First-principles data

We ran r2SCAN+D3(BJ) on a Cd-for-In substitution (next to 1 In and 3 Te) in ordered In0.5Ga0.5S0.25Te0.75 (P3m1, no. 156) (1 in every 8 substituted) and found that its theoretical widest gap near the Fermi level is 0.798 eV and its theoretical gap between filled and empty levels is 0.000 eV.

We ran r2SCAN on GaAgNBr(11-20) surface (R3m, no. 160) (d_slab = 5.0 Å) and found that its theoretical band gap is 0.87 eV.

When GaLa6As (P4/mmm, no. 123) is calculated with PBE, the lattice constant a is 4.903 Å, the lattice constant c is 9.809 Å, the density is 6.888 g/cm³, the mean distance to the nearest neighbour is 3.446 Å and the mean distance from Ga to its 12 nearest neighbours is 3.486 Å.

When the (001) surface of monoclinic CuF2 (P21/c) (4.7 Å film) is calculated with RPBE, the work function is 7.28 eV.

We ran PET-OMat-S (machine-learned potential) on a (10-10)-oriented surface of breithauptite (NiSb) (P6_3/mmc, no. 194) (d_slab = 6.9 Å) and found that its surface energy is 0.84 J/m².

We ran PBE on neutral H in an interstitial position in ordered MgGa0.5Al1.5O4 (C2/m, no. 12) (28-atom cell, chemical potentials of the pure elements) and found that its formation energy is 3.16 eV.

We ran r2SCAN on a K-for-Cs substitution in MnCs2Te2 (C2/c, no. 15) (1 in every 12 substituted) and found that its theoretical widest gap near the Fermi level is 2.570 eV and its theoretical gap between filled and empty levels is 2.570 eV.

When 3C-SiC (F-43m, no. 216) is calculated with PBE, the bulk modulus is 214 GPa. In the lab, it shows a bulk modulus of 227 GPa (3C, Raman).

We ran PBEsol on the (110) surface of TaNbC2 (P4/mmm) (8.9 Å film) and found that its work function is 3.60 eV.

When ordered Sc0.5Ga0.5N(11-20) surface (P3m1, no. 156) (d_slab = 6.7 Å) is calculated with LDA, the electron affinity is 2.78 eV.

When the (11-20) surface of GaAlN2 (P3m1) (6.3 Å film) is calculated with HSE06@PBE, the ionization energy is 6.72 eV.

When MoGeSi(110) surface (I4mm, no. 107) (d_slab = 11.5 Å) is calculated with r2SCAN, the density of states within about 0.2 eV of the Fermi level is 0.440 states/eV per atom.

We ran PBE on Nb2ZrHf3C3N3 (Pm, no. 6) and found that its theoretical band gap is 0.00 eV.

We ran HSE06 on TiGe2O6 (C2/c, no. 15) and found that its theoretical smallest direct gap is 4.982 eV.

We ran PET-OMat-S (machine-learned potential) on Re3W4 (I4mm, no. 107) and found that its bulk modulus is 302 GPa.

When the (110) surface of Heusler MnCo2Si (Fm-3m) (7.8 Å film) is calculated with LDA, the surface energy is 2.58 J/m².

We ran PBEsol on ScLaO3 (R-3c, no. 167) and found that its mean electronic relative permittivity is 5.116, its long-wavelength refractive index (mean over directions) is 2.262 and its birefringence (extraordinary less ordinary index) is -0.112. As measured, ScLaO3 (Pnma) has a refractive index of 2.15 (film, ellipsometry at 400 nm).

We ran PBEsol on a neutral Bi-on-Co antisite defect in half-Heusler BiCoZr (24-atom cell, chemical potentials of the pure elements) and found that its formation energy is 7.03 eV.

When a neutral Nb vacancy in NbTiGe4 (F222, no. 22) (36-atom cell, chemical potentials of the pure elements) is calculated with SevenNet-l3i5 (machine-learned potential), the formation energy is 2.58 eV.

We ran PBEsol on a S-for-N substitution in AlTi2N (P6_3/mmc, no. 194) (1 in every 8 substituted) and found that its lattice constant a is 3.004 Å, its lattice constant c is 13.58 Å, its mean distance from the doped site to its 6 nearest neighbours is 2.228 Å and its change in volume per atom is 3.027 %.

When ordered ZnSe0.25Te0.75 (Cm, no. 8) is calculated with PET-MAD-S 1.6 (machine-learned potential), the volume is 27.1 Å³ per atom.

When a sheet of BiSbSeTe2 (R3m) (1 layer) is calculated with PBEsol+D3(BJ), the cleavage energy is 0.77 J/m².

When the (010) surface of NiGe (Pmmn) (8.4 Å film) is calculated with r2SCAN, the density of states within about 0.2 eV of the Fermi level is 0.336 states/eV per atom.

We ran RPBE on ordered CuIn0.5Ga0.5O2 (P-3m1, no. 164) and found that its theoretical widest gap near the Fermi level is 0.543 eV and its theoretical gap between filled and empty levels is 0.543 eV.